PbSi3Ge4 (space group R3m); mBEEF; theoretical E_g: 0.00 eV
Al2BP2As (space group P3m1), +1% biaxial strain in the (0001) plane; r2SCAN; cell volume per atom: 18.6 Å3/atom
Cs2Sr2PBi (space group P4mm), -1.5% biaxial strain in the (100) plane; PBEsol; cell volume per atom: 41.7 Å3/atom
AuAgIn (space group F-43m); rSCAN; formation energy per atom: -0.10 eV per atom
Co2RuSn (space group Fm-3m); HSE12s (remark: doubtful: the cell is unstable against strain in DFT); longitudinal wave velocity of the polycrystalline aggregate: 4.749 km/s; transverse sound velocity v_t of the polycrystalline aggregate: 2.542 km/s; θ_D^el: 343.9 K
Ba3FeNb2O9 (space group P-3m1); LDA (remark: doubtful: it includes the strain energy of another functional's geometry); formation energy per atom: -3.05 eV per atom
β-MoB (space group Cmcm), +1% biaxial strain in the (010) plane; HSE06; DOS within ~0.2 eV of E_F: 0.338 states/eV per atom; Fermi velocity averaged over the Fermi surface: 7.418 10⁵ m/s; E(ε) − E(0): 3.843 meV per atom; average in-plane normal stress (+ tensile, − compressive): 6.229 GPa
Ru2AuAl3 (space group Cmmm); r2SCAN; DOS within ~0.2 eV of E_F: 0.189 states/eV per atom; free-carrier plasma energy averaged over all directions: 4.199 eV; ⟨ρλ⟩ (orientational average): 22.70 10⁻¹⁶ Ω m²
Ca2PtPd (space group Fm-3m); PBEsol (remark: without LO-TO splitting); highest phonon wavenumber at q = 0 (without LO–TO splitting): 227 1/cm
ordered Mg3Ga0.5Al0.5 (space group P4/mmm); M06-SX (remark: doubtful: the k-mesh, or the interpolation on it, may be too coarse); DOS within ~0.2 eV of E_F: 0.324 states/eV per atom
Y3LuGaB3 (space group Cm); MACE-MPA-0 (machine-learned potential); bulk modulus K: 58 GPa
ordered Sn0.25Ge0.5Si0.25O2 (space group C2/m); r2SCAN; cell volume per atom: 9.5 Å3/atom
YZrSn (space group P4/nmm); PBEsol; bulk modulus K: 79 GPa
ordered Hf0.5Ti0.5B2 (space group P6/mmm), 1 + 1 superlattice; r2SCAN (remark: doubtful: two programs disagree under PBEsol); intrinsic resistivity at 300 K: 5.9 μΩ·cm
AlYZn4 (space group P6/mmm); optPBE-vdW; DOS within ~0.2 eV of E_F: 0.339 states/eV per atom
B19 VPt, -0.8% uniaxial strain along [010]; MEAM (force field); lowest zone-centre optic mode frequency (negative when imaginary): 89.74 1/cm
CaInCl3 (space group Cmcm); PBEsol; ⟨ε_∞⟩: 3.873; orientationally averaged refractive index in the long-wavelength limit: 1.968
ordered PbTe0.6S0.2Se0.2 (space group Cm); rMS-RPBEl (remark: doubtful); directionally averaged hole effective mass (harmonic mean): 0.176 m₀
Cu2CdSiS2Te2 (space group C2), -2% uniaxial strain along [001]; DD-r2SCANH; theoretical minimum direct band gap: 1.778 eV
MgHf2C (space group P6_3/mmc); PBEsol; Hill shear modulus: 42.47 GPa; VRH-averaged elastic modulus E: 112.0 GPa; stiffness matrix element C11: 230.8 GPa; stiffness matrix element C12: 77.88 GPa; stiffness matrix element C13: 35.27 GPa; stiffness matrix element C33: 182.3 GPa
Ba3Sb2O8 (space group R-3m); AK13; theoretical E_g: 4.13 eV
La5Si (space group Cmmm); PET-OMat-S (machine-learned potential); bulk modulus K: 36 GPa
YbCo2 (space group Fd-3m), +3% biaxial strain in the (001) plane; SevenNet-0 (machine-learned potential); cell volume per atom: 15.1 Å3/atom; vs lab value: unstrained YbCo2 (Fd-3m): volume 15.04 Å³/atom (diffraction)
MgCuNiAl (space group F-43m); r2SCAN; DOS within ~0.2 eV of E_F: 0.348 states/eV per atom; Fermi velocity averaged over the Fermi surface: 8.851 10⁵ m/s; free-carrier plasma energy averaged over all directions: 7.506 eV; ⟨ρλ⟩ (orientational average): 7.977 10⁻¹⁶ Ω m²